Calculated properties

crystal & symmetry & case & theory & remark & result & expt. \\
\hline
PbHg2S2Se & Cmc21 & - & revTPSS & - & calculated minimum direct band gap 1.539 eV & - \\
cubic perovskite CsPbCl3 & - & -2% biaxial strain in the (001) plane & GW (G0W0@LDA) & - & calculated minimum direct band gap 2.817 eV & - \\
PbCd2STe2 & Imm2 & +1.5% biaxial strain in the (001) plane & DFT-PBEsol & - & E_strained − E_unstrained 1.287 meV per atom; avg. in-plane stress (+ = tension) 0.405 GPa & - \\
Cu3Au-type VPt3 & - & +1% biaxial strain in the (001) plane & r2SCAN-L & doubtful & average Fermi velocity 2.496 10⁵ m/s & - \\
InB7P6As2 & P3m1 & +0.8% biaxial strain in the (0001) plane & r2SCAN+D3(BJ) & - & atomic volume 13.8 Å³/atom & - \\
MnAl & Pm-3m & - & DFT (r2SCAN) & - & density of states N(E) averaged over approximately EF ± 0.2 eV 0.513 states/eV per atom; average Fermi velocity 5.590 10⁵ m/s; degree of spin polarisation around EF -38.59 %; largest local spin magnetic moment μ_spin 3.327 Bohr magnetons & MnAl (τ, P4/mmm): ordered moment = 1.94 μB (for Mn) \\
HfTiW2Si2 & Amm2 & - & DFT (r2SCAN) & - & atomic volume 15.7 Å³/atom & - \\
TiFe2Cd & P4/mmm & - & SevenNet-0 (machine-learned potential) & doubtful: it relaxed to a cell whose proportions differ from the given one's by over 8% & elastic constant C11 115.4 GPa; elastic constant C12 96.72 GPa; elastic constant C13 82.13 GPa; elastic constant C33 123.1 GPa; elastic constant C44 44.40 GPa & - \\
BaMgF4 & Cmcm & +2% uniaxial strain along [010] & DFT (r2SCAN) & - & atomic volume 14.3 Å³/atom & unstrained BaMgF4 (Cmc21): volume = 14.44 Å³/atom (100 K, diffraction) \\
Sr2PtLi & R3m & on the lattice of Sr2PtZn & DFT (r2SCAN) & doubtful & average Fermi velocity 4.469 10⁵ m/s & - \\
RbAu3S2 & C2/m & - & hybrid DFT (HSE06) & - & calculated bandgap 2.30 eV & - \\
Ti3Ru4Ni2Al3 & P-3m1 & P-3m1 order with 67% unlike pairs & DFT-PBEsol & - & calculated bandgap 0.00 eV & - \\
BaVNiP2 & I-4m2 & -1% biaxial strain in the (001) plane & DFT-PBEsol & - & atomic volume 18.5 Å³/atom & - \\
TmMg3 & Pm-3m & - & SevenNet-l3i5 (machine-learned potential) & - & atomic volume 24.8 Å³/atom & - \\
Hf2IrSi2 & C2/m & at 6 GPa & DFT (r2SCAN) & - & lattice parameter along the a axis 9.933 Å; lattice parameter b 3.925 Å; unit-cell parameter c 9.289 Å; density 12.63 g/cc; avg. NN distance rNN 2.492 Å; d_min(Hf–first shell) 2.655 Å & - \\
Kr & P63/mmc & - & optB86b-vdW & - & atomic volume 45.0 Å³/atom & - \\